Calculated properties

GGA-PBE predicts that Mg2CuGeO4 in Cm has a density of states N(E) averaged over approximately E_F ± 0.2 eV of 0.338 states/eV per atom.
GGA-PBEsol predicts that C15 V₂Zr (-2.4% (001) biaxial strain) has a density of states N(E) averaged over approximately E_F ± 0.2 eV of 1.786 states/eV per atom, a strain energy of 4.981 meV atom⁻¹ and an average in-plane stress (σ_xx + σ_yy)/2 (tensile > 0) of -2.250 GPa.
GGA-PBEsol predicts that Ga₄TiCa in P6/mmm (remark: doubtful) has a density of states N(E) averaged over approximately E_F ± 0.2 eV of 0.647 states/eV per atom.
GGA-PBE gives NiCrAs in P-62m (remark: doubtful) a density of states N(E) averaged over approximately E_F ± 0.2 eV of 0.445 states/eV per atom and a spin polarization around the Fermi energy of 42.23 %.
Experiment gives Au (Fm-3m) at ambient pressure a melting point of 1064 °C (bulk). GGA-PBEsol predicts that Au (gold) in Fm-3m (P = 4 GPa) has a density of states N(E) averaged over approximately E_F ± 0.2 eV of 0.280 states/eV per atom, an average v_F of 13.45 10⁵ m/s and a m.p. of 1301 K.
GGA-PBEsol predicts that Al₂Ni₂Co in Imm2 has a density of states N(E) averaged over approximately E_F ± 0.2 eV of 0.936 states/eV per atom.
GGA-PBE gives CrZr₂B₂ in P4/mbm (FM spin arrangement) a density of states N(E) averaged over approximately E_F ± 0.2 eV of 0.733 states/eV per atom, a spin polarization around the Fermi energy of -47.34 % and a max. atomic spin moment m_s of 0.975 μ_B.
DFT-LDA gives SnGe in I-4m2 a density of states N(E) averaged over approximately E_F ± 0.2 eV of 0.413 states/eV per atom and an average v_F of 12.86 10⁵ m/s.
AM05 gives In₃La in Pm-3m a density of states N(E) averaged over approximately E_F ± 0.2 eV of 0.517 states/eV per atom.
When FeO (Fm-3m) is measured, the ordered moment is 4.03 μB (for Fe, for the composition Fe₀.₉₉O, at 8 K, by neutron diffraction, on a powder). GGA-PBEsol predicts that B1 ferrous oxide (initially R-3m) has a density of states N(E) averaged over approximately E_F ± 0.2 eV of 0.654 states/eV per atom, an average v_F of 3.127 10⁵ m/s, a spin polarization around the Fermi energy of -93.15 %, a max. atomic spin moment m_s of 3.604 μ_B and a ΔE relative to the B1 phase of 0.00 meV atom⁻¹.
DFT-LDA gives V₂TaCN₂ in P3m1 (cell parameters taken from TaNb₂CN₂) a density of states N(E) averaged over approximately E_F ± 0.2 eV of 0.656 states/eV per atom and a max. atomic spin moment m_s of 0.001 μ_B.
DFT-LDA gives Ta₂LiNaS₆ in Cmmm a density of states N(E) averaged over approximately E_F ± 0.2 eV of 0.215 states/eV per atom.
GGA-PBEsol gives PdPtSi₂ in Pmn2₁ (+2.4% [100] uniaxial strain, lateral dimensions fixed) a density of states N(E) averaged over approximately E_F ± 0.2 eV of 0.233 states/eV per atom, a strain energy of 5.593 meV atom⁻¹ and a uniaxial stress (tension positive) of 5.335 GPa.
PBEsol+SOC gives a sheet of TiSnS3Se (+1% biaxial strain in its plane) a density of states N(E) averaged over approximately E_F ± 0.2 eV of 0.192 states/eV per atom.
GGA-PBEsol gives B2 cobalt aluminide in Pm-3m a density of states N(E) averaged over approximately E_F ± 0.2 eV of 0.409 states/eV per atom and an average v_F of 2.966 10⁵ m/s.
DFT-LDA gives TiOCl (titanium(III) oxychloride) in Pmmn (-3% (001) biaxial strain) a density of states N(E) averaged over approximately E_F ± 0.2 eV of 0.433 states/eV per atom and an average in-plane stress (σ_xx + σ_yy)/2 (tensile > 0) of -7.473 GPa.